Simulation summary

At the GW (G₀W₀@PBE) level, ordered MoSe1.5Te0.5 (space group P3m1) shows a calculated minimum direct band gap of 1.458 eV. In experiments on MoSe1.5Te0.5 (alloy, P63/mmc), the optical gap is 1.42 eV (1 layer, photoluminescence peak). At the HSE06@PBE level, cesium hexafluoroniobate (space group R-3) (-1.5% uniaxial strain along [0001]) shows a calculated minimum direct band gap of 8.321 eV. According to GW (G₀W₀@PBE), ordered Mg0.75Zn0.25O (space group Cmmm) has a calculated minimum direct band gap of 5.334 eV. At the HSEsol level, a sheet of ZrS2 shows a calculated minimum direct band gap of 2.540 eV. At the HSE06@PBE level, ordered W0.5Mo0.5O3 (space group P4mm) (-1.5% biaxial strain in the (001) plane) shows a calculated minimum direct band gap of 1.768 eV. At the PBEsol+SOC level, BeCd3S2Se2 (space group Cmm2) shows a calculated minimum direct band gap of 1.218 eV. According to HSE06@PBE, HfZrO4 (space group P-4m2) (-1.2% biaxial strain in the (001) plane) has a calculated minimum direct band gap of 6.494 eV. According to B3LYP, InNaClI (space group R3m) (at 2 GPa) has a calculated minimum direct band gap of 3.765 eV. At the GW (G₀W₀@PBE) level, Ga3PAs2 (space group P3m1) shows a calculated minimum direct band gap of 0.953 eV. According to LDA, Sn2PbMgO6 (space group R3) has a calculated minimum direct band gap of 2.193 eV. At the PBEsol level, Pb8S3Se5 (space group Pm) (-1.6% biaxial strain in the (001) plane) shows a calculated minimum direct band gap of 0.229 eV. According to HSEsol+SOC, wurtzite SiGe (space group P63mc) has a calculated minimum direct band gap of 0.975 eV.